Simulation summary

Experimentally, LiTi2O4 (Fd-3m) has a volume of 10.55 Å³/atom (diffraction). Within r2SCAN+rVV10, LiTi₂O₄ spinel is found to have a V/N of 10.4 Å^3/atom.
In experiments on Cr5Si3 (I4/mcm), the volume is 12.18 Å³/atom (diffraction). Within vdW-DF2, Cr5Si3 in I4/mcm is found to have a V/N of 12.4 Å^3/atom.
TaCl₃ in C2/m, No. 12 was studied in r2SCAN+rVV10, where its net magnetization equals 0.00 μB/atom.
ZnCr₂Se₄ in Fd-3m, No. 227 was studied in vdW-DF-cx, where its V/N equals 20.5 Å^3/atom.
When Ca (Fm-3m) is measured, the bulk modulus is 17.2 GPa. fcc Ca was studied in DFT (PBEsol), where its bulk modulus B equals 18 GPa.
montebrasite (LiAl(PO₄)(OH)) was studied in HSEsol, where its ΔEf equals -2.55 eV per atom.
Within optB88-vdW, C54-TiSi₂ is found to have an elastic stiffness c33 of 376 GPa, an elastic stiffness c44 of 70.8 GPa and an elastic stiffness c66 of 106 GPa.
As measured, IrO2 (P42/mnm) has a = 4.499, c = 3.146 Å (rutile). IrO₂ in P4₂/mnm, No. 136 was studied in RPBE, where its lattice parameter along the a axis equals 4.566 Å and its c equals 3.192 Å.
As measured, InF3 (R-3c) has a cohesive energy of 4.31 eV per atom (heats of formation). InF₃ in R-3c, No. 167 was studied in r2SCAN meta-GGA, where its cohesive energy per atom equals 4.06 eV per atom.
As measured, LiH (Fm-3m) has a refractive index of 1.9 (prism indices at 436-589 nm extrapolated to infinite wavelength). rock-salt LiH was studied in r2SCAN meta-GGA (remark: of the electrons alone, at long wavelengths), where its n equals 1.96.
As measured, In2BP3O12 (P63/m) has a = 8.17, c = 7.737 Å (293 K, diffraction). Within vdW-DF-cx, In₂BP₃O₁₂ in P6₃/m, No. 176 is found to have a lattice parameter along the a axis of 8.182 Å and a c of 7.814 Å.
Experiment gives Tl2BiP2S7 (C2/c) a volume of 25.30 Å³/atom (175 K, diffraction). Tl₂BiP₂S₇ in C2/c, No. 15 was studied in vdW-DF-cx, where its V/N equals 24.9 Å^3/atom.
As measured, AgF (Fm-3m) has a cohesive energy of 136 kcal/mol (six-coordinate structure). rock-salt AgF in Fm-3m, No. 225 was studied in r2SCAN+rVV10, where its cohesive energy per atom equals 3.17 eV per atom.
Experimentally, PbHfO3 (Pbam) has a bulk modulus of 142 GPa (orthorhombic perovskite). Within BEEF-vdW, PbHfO₃ in Pbam, No. 55 is found to have a bulk modulus B of 122 GPa.
Na₂CdGe₂S₆ in Cc, No. 9 was studied in r2SCAN meta-GGA, where its cohesive energy per atom equals 3.41 eV per atom.
ordered chalcopyrite ZnSnP₂ (at the r2SCAN geometry) was studied in r2SCAN with independent particles and HSE06's gap (remark: at long wavelengths), where its n equals 3.14 and its birefringence equals 0.0218.
Within RPBE, pseudowollastonite-type SrSiO₃ is found to have a calculated lowest direct bandgap of 4.76 eV.
Within r2SCAN+rVV10, livingstonite HgSb₄S₈ is found to have a calculated lowest direct bandgap of 1.41 eV.
Within DFT-LDA, CoGa2O4 in Imma is found to have a V/N of 9.8 Å^3/atom.
Experimentally, TlBr (Pm-3m) has a zone-centre LO phonon of 101 cm⁻¹ (infrared reflectivity oscillator fit). Within r2SCAN+D4, CsCl-type TlBr in Pm-3m, No. 221 is found to have a highest zone-centre mode frequency (LO/TO splitting included) of 109 1/cm and an ωLO(q → 0) of 109 1/cm.
Within revPBE, gurimite (Ba₃V₂O₈) (remark: without LO-TO splitting) is found to have an ω_max(Γ) of 830 1/cm.
Measurements on Co4Nb2O9 (P-3c1) find a volume of 10.96 Å³/atom (diffraction). Within PBE+D3, Co4Nb2O9 in P-3c1 (remark: D3 may have made this false) is found to have a V/N of 10.8 Å^3/atom.
When MnWO4 (P2/c) is measured, the highest zone-centre phonon is 885 cm⁻¹ (Raman and IR spectroscopy). huebnerite MnWO₄ was studied in vdW-DF2 (remark: without LO-TO splitting), where its ω_max(Γ) equals 764 1/cm.
In experiments on Cu3CdTi4O12 (Im-3), a = 7.384 Å (ceramic). Within r2SCAN0, Cu₃CdTi₄O₁₂ in Im-3, No. 204 is found to have a lattice parameter along the a axis of 7.338 Å.
Experiment gives TaN (P6/mmm) a volume of 11.31 Å³/atom (diffraction). delta-TaN in Fm-3m was studied in DFT (PBEsol), where its V/N equals 10.5 Å^3/atom.
zircon-type YbVO₄ was studied in optB86b-vdW, where its spin moment of ytterbium equals 0.82 μB.
Experimentally, CsI (Pm-3m) has a refractive index of 1.84 (emission peak 420 nm). Within r2SCAN meta-GGA, CsCl-type CsI in Pm-3m (remark: of the electrons alone, at long wavelengths) is found to have a n of 1.76 and a birefringence of 0.000.
Within r2SCANh, KNb₃O₈ in Cmcm, No. 63 is found to have a calculated lowest direct bandgap of 4.11 eV.
Measurements on MoO2 (P21/c) find a = 4.86, c = 2.79 Å (distorted rutile, rutile-type subcell of distorted structure, on the paper's own axes). monoclinic MoO₂ in P2₁/c, No. 14 was studied in optB88-vdW, where its lattice parameter along the a axis equals 5.572 Å, its b lattice parameter equals 4.893 Å, its c equals 5.660 Å and its crystallographic angle β equals 119.98 °.
In the lab, ScMn2 (P63/mmc) shows a = 5.03, c = 8.19 Å (MgZn2 type (C14)). C14 ScMn2 in P63/mmc was studied in revPBE+D3, where its lattice parameter along the a axis equals 4.820 Å and its c equals 8.036 Å.
Experimentally, Mg(OH)2 (P-3m1) has a bulk modulus of 36.7 GPa (brucite (CdI2-type, trigonal), single crystal, 300 K, Brillouin spectroscopy). Within revPBE+D3, Reuss's bound, as under hydrostatic pressure, brucite Mg(OH)₂ is found to have a bulk modulus B of 54 GPa.
Experimentally, Bi2WO6 (Pca21) has a formation enthalpy of -1441 kJ/mol (oxide-melt solution calorimetry). Within PBE+U, orthorhombic Bi₂WO₆ in Pca2₁, No. 29 is found to have a ΔEf of -1.89 eV per atom.